Simulation summary

Formula; Space group; Case; Theory; Remark; Theoretical bandgap [eV]; experiment
indium tin antimonide (InSnSb); P3m1; +0.75% strain applied along the [0001] axis; HSEsol+SOC; -; 0.00; -
Mg2ScAl3O8; Cm; -; optPBE-vdW; -; 3.33; -
barium lanthanum tantalum oxide (Ba2LaTaO6); I4/m; -; r²SCAN; -; 4.11; -
potassium gold oxide (KAuO2); Cmcm; (001) in-plane biaxial strain of +1.5%, no out-of-plane cell relaxation; DSH; -; 5.25; -
ZrTiSe4Br4; C2; in the ZrTiS4Br4 lattice; r2SCANh; -; 1.75; -
Cu3Au-type Ni3Sn; -; (001) in-plane biaxial strain of +3%, no out-of-plane cell relaxation; OFR2; -; 0.00; unstrained Ni3Sn (P63/mmc): band gap = 0 eV (metallic, no gap)
potassium zirconium telluride (KZrTe2); R3m; -; HSE06; -; 0.00; -
Hf2GeS4Se2; Cm; in the Hf2ZrS4Se2 lattice; rVV10; doubtful: the gap is so narrow that the bands may be crossed or inverted; 0.11; -
tantalum titanium silicide (TaTiSi); I4/mmm; -; HSE06; -; 0.00; -
Zn2CdSe2Te; Cmc21; -; HSE06; -; 1.94; -
cadmium gallium tin arsenide (CdGa2SnAs4); I-42m; -; PBEsol; -; 0.00; -
strontium indium oxide (SrInO3); Pm-3m; -; HSE06; -; 0.00; -
cobalt oxide (CoO); P42/mmc; in the CrO lattice; HSE06; doubtful; 0.30; -
chromium tin oxide (CrSnO2); P63/mmc; (11-20) biaxial strain, ε = +0.75%; HISS; -; 0.00; -
barium iridium zinc oxide (Ba2IrZnO6); Fm-3m; external pressure of 12 GPa; r²SCAN; not the ground state; 0.32; -
indium oxide (InO); I4/mmm; (001) biaxial strain, ε = -1%; PBEsol; -; 0.70; -
Si2SnGe; Cc; +2% uniaxial strain along [001]; WC; -; 0.39; -
WRu2Ni; P4/mmm; -; HSE03; -; 0.00; -
Hg3Zn5S5Se3; P3m1; -; HSE06; -; 0.74; -
Cd3Hg2S2Te3; Imm2; -; PBE0-1/3; -; 1.67; -
KRb3SeTe; R3m; -; HSE06; -; 2.53; -
palladium nickel germanide (PdNiGe); P4/nmm; (110) biaxial strain, ε = +0.75%; HSE12s; -; 0.00; -
SnGe5Se5Te; P3m1; external pressure of 1 GPa; HSE06; -; 0.59; -
Sc2InBN4; Pm; -; HSE06; -; 2.04; -